{"formula": "antiperovskite AlTi3N", "case": "compare: structure", "xc": "GGA-PBEsol", "V0 (PBEsol) [Å³/atom]": 13.64, "formation energy calculated with the PBEsol functional [eV atom⁻¹]": -1.035}
{"formula": "PdMgLiSb", "sg": "F-43m", "case": "compare: mixture", "xc": "GGA-PBEsol", "V0 (PBEsol) [Å³/atom]": 16.94, "formation energy calculated with the PBEsol functional [eV atom⁻¹]": -0.597}
{"formula": "Sr16Ge7O32C", "sg": "P1", "case": "compare: mixture", "xc": "GGA-PBEsol", "V0 (PBEsol) [Å³/atom]": 14.38, "formation energy calculated with the PBEsol functional [eV atom⁻¹]": -2.557}
{"formula": "VTe4", "sg": "P4/mcc", "case": "compare: elements", "xc": "GGA-PBEsol", "V0 (PBEsol) [Å³/atom]": 27.13, "formation energy calculated with the PBEsol functional [eV atom⁻¹]": -0.192, "maximum atomic moment m_max at the PBEsol level [μ_B]": 0.00}
{"formula": "InNi2Sc2", "sg": "P4/mbm", "case": "compare: mixture", "xc": "GGA-PBEsol", "V0 (PBEsol) [Å³/atom]": 16.48, "formation energy calculated with the PBEsol functional [eV atom⁻¹]": -0.550}
{"formula": "Ni8Si", "sg": "I4/mmm", "case": "compare: mixture", "xc": "GGA-PBEsol", "V0 (PBEsol) [Å³/atom]": 10.35, "formation energy calculated with the PBEsol functional [eV atom⁻¹]": -0.216, "maximum atomic moment m_max at the PBEsol level [μ_B]": 0.36}
{"formula": "Sn2La", "sg": "Cmmm", "case": "compare: mixture", "xc": "GGA-PBEsol", "V0 (PBEsol) [Å³/atom]": 27.89, "formation energy calculated with the PBEsol functional [eV atom⁻¹]": -0.717}
{"formula": "Zn3Au2Ba", "sg": "C2/m", "case": "compare: structure", "xc": "GGA-PBEsol", "V0 (PBEsol) [Å³/atom]": 21.15, "formation energy calculated with the PBEsol functional [eV atom⁻¹]": -0.392}
{"formula": "Zr5Sc3N8", "sg": "R-3m", "case": "compare: mixture", "xc": "GGA-PBEsol", "V0 (PBEsol) [Å³/atom]": 11.54, "formation energy calculated with the PBEsol functional [eV atom⁻¹]": -2.021}
{"formula": "CuAg2SbTe4", "sg": "I-42m", "case": "compare: mixture", "xc": "GGA-PBEsol", "V0 (PBEsol) [Å³/atom]": 30.26, "formation energy calculated with the PBEsol functional [eV atom⁻¹]": 0.026}
{"formula": "Au5Li6Na", "sg": "Immm", "case": "compare: mixture", "xc": "GGA-PBEsol", "V0 (PBEsol) [Å³/atom]": 15.20, "formation energy calculated with the PBEsol functional [eV atom⁻¹]": -0.429}
{"formula": "Al4CoLa", "sg": "Pmma", "case": "compare: mixture", "xc": "GGA-PBEsol", "V0 (PBEsol) [Å³/atom]": 17.73, "formation energy calculated with the PBEsol functional [eV atom⁻¹]": -0.519, "lab value": "volume 18.40 Å³/atom (diffraction)"}